compound	symmetry	system	theory	remark	result	experimental value
cubic Pd₃Fe	Pm-3m	same cell size and shape as Ni₃Fe	r2SCAN+rVV10	-	density of states within about 0.2 eV of the Fermi level 0.614 states/eV per atom; mean Fermi velocity 4.277 10⁵ m/s; spin polarisation near the Fermi level -46.47 %; largest spin moment on one atom 3.213 μB	unstrained Pd3Fe (Cu3Au type, Pm-3m): ordered moment = 2.86 μB (for Fe)
tetragonal Sn₃C₂Ge	I-4m2	uniaxial [110] strain of +0.75%	PBE	-	volume 20 Å³ per atom	-
Ag2Cu3NiSn2	Amm2	-	PW91	-	density of states within about 0.2 eV of the Fermi level 0.393 states/eV per atom	-
tetragonal Y₂CH₂	I-4m2	-	HSE06	-	calculated smallest direct gap 2.003 eV	-
simple cubic Sn	-	-	r2SCAN	-	volume 29 Å³ per atom	Sn (I41/amd): volume = 27.06 Å³/atom (298 K, diffraction)
tetragonal GaAlP₂	P-4m2	-	PET-MAD-S 1.6 (machine-learned potential)	-	bulk modulus 79 GPa	-
cubic Eu₃Ir₄Ge₄	I-43m	-	PBE+U	-	volume 21 Å³ per atom	-
chalcopyrite MgSiN₂	-	(001) biaxial strain, ε = -1.2%	LDA	-	energy relative to the unstrained cell 1.631 meV/atom; mean in-plane stress, positive in tension -2.101 GPa	-
CuLi2Sb	Fm-3m	on the lattice of NaLi2Sb	PBEsol	-	net moment 0.0 μB per atom	-
Bi4TeSe5	-	sheet	PBEsol	-	energy of formation -0.3 eV per atom	-
tetragonal Hg₂SSe	P-4m2	same cell size and shape as Cd₂SSe	PBEsol	-	mean distance to the nearest neighbour 2.560 Å; mean distance from the Hg site to its 4 nearest neighbours 2.582 Å	-
orthorhombic Fe₃Ni₄Hg	Pmmm	-	PBE	-	longest distance from Fe to its first shell of neighbours 2.748 Å	-
h-WO₃	P6/mmm	-	PBEsol	-	volume 15 Å³ per atom	volume = 14.99 Å³/atom (diffraction)
monoclinic CuIn₂Sn₂	C2/c	uniaxial [010] strain of -4.5%	MACE-MPA-0 (machine-learned potential)	-	energy relative to the unstrained cell 6.069 meV/atom; uniaxial stress, positive in tension -1.767 GPa	-
PbZn3Se2Te2	Cm	-	PW91	-	calculated smallest direct gap 1.283 eV	-
rock-salt CsF	-	-	PBE	-	shear modulus (Hill average) 9.80 GPa; Young's modulus (Hill average) 25.48 GPa; elastic constant C11 39.17 GPa; elastic constant C12 12.31 GPa; elastic constant C44 7.92 GPa	shear modulus = 9.61 GPa (NaCl structure, polycrystal, 298 K, Voigt-Reuss-Hill average of single-crystal constants, from single-crystal elastic constants), Young's modulus = 25.41 GPa (NaCl structure, polycrystal, 298 K, Voigt-Reuss-Hill average of single-crystal constants, from single-crystal elastic constants), C11 = 44.06 GPa (NaCl structure, single crystal, 298 K, adiabatic, ultrasonic), C12 = 12.45 GPa (300 K), C44 = 7.75 GPa (300 K)
orthorhombic KCO₂	Pbam	under +3% shear between [010] and [001]	PET-OMat-S (machine-learned potential)	-	energy relative to the unstrained cell 0.272 meV/atom; shear stress 0.198 GPa	-
cubic InScO₃	Pm-3m	-	vdW-DF-C09	doubtful: it includes the strain energy of another functional's geometry	energy of formation -2.1 eV per atom	-
orthorhombic TaTi₂PdSi₄	Pmmm	-	MS2	-	volume 15 Å³ per atom	-
orthorhombic TiTaMo₂	Imm2	(100) biaxial strain, ε = +3%	SevenNet-0 (machine-learned potential)	-	energy relative to the unstrained cell 16.00 meV/atom; mean in-plane stress, positive in tension 5.140 GPa	-
hexagonal InAlSe₃	P6₃/mmc	-	PBE	-	energy of formation -0.6 eV per atom	-
trigonal Cd₂AsCl	P3m1	(0001) biaxial strain, ε = -2.4%	PET-OMAD-S+D3(BJ) (machine-learned potential)	-	lowest optical phonon at the zone centre (negative if imaginary) 21.22 cm⁻¹	-
orthorhombic WMo	Cmmm	(010) biaxial strain, ε = -1%	PBE	-	density of states within about 0.2 eV of the Fermi level 0.533 states/eV per atom; mean Fermi velocity 7.520 10⁵ m/s; energy relative to the unstrained cell 4.889 meV/atom; mean in-plane stress, positive in tension -4.874 GPa	-
monoclinic SnMoO₅	P2₁/m	(001) biaxial strain, ε = +1.6%	rev-vdW-DF2	doubtful: the k-points may have missed a band edge, or a crossing of bands	mean electron mass 2.73 electron masses	-
triclinic TiGeSi₂N₄O₂	P1	uniaxial [010] strain of +2%	LDA	-	calculated smallest direct gap 2.632 eV	-
orthorhombic CaFeCoO₄	Pmmn	-	PBE+U	-	largest spin moment on one atom 4.260 μB	-
rhombohedral La₄HfTi₃O₁₄	R-3m	(0001) biaxial strain, ε = -2.4%	PBE	-	calculated band gap 3.0 eV	-
monoclinic NbVO₅	Cm	-3.6% equibiaxial strain in (001), other strain components zero	RPBE	-	mean electron mass 1.58 electron masses	-
antiperovskite Na₃OI	-	(001) biaxial strain, ε = -1.2%	LDA	-	energy relative to the unstrained cell 1.439 meV/atom; mean in-plane stress, positive in tension -1.017 GPa	-
monoclinic HfZrNb₂N₄	P2/m	-	PBEsol	-	mean distance from the Zr site to its 6 nearest neighbours 2.240 Å	-
trigonal Sn₂ZnS₃	P-3m1	-	PBE	-	volume 22 Å³ per atom	-
YCo6Ga6	Immm	-	PBE	-	net moment 0.2 μB per atom	-